Computed values

| compound | space group | theory | volume per atom [Å³/atom] | lab value |
|---|---|---|---|---|
| orthorhombic TmAu3 | No. 59 | BLYP | 21.2 | volume = 18.83 Å³/atom (diffraction) |
| Er2CdS4 spinel | - | BEEF-vdW | 25.5 | volume = 24.42 Å³/atom (diffraction) |